DFT results

Crystal & Symmetry & Case & measured & Theory & Result \\
\hline
TlYTe$_{2}$ & R-3m, rhombohedral & - & - & DFT (PBEsol) & compression modulus 36 GPa \\
Pd & - & (001) plane strained biaxially by +1.5% & unstrained Pd (Fm-3m): volume = 14.71 Å³/atom (diffraction) & WC & volume per atom 14.8 A^3/atom \\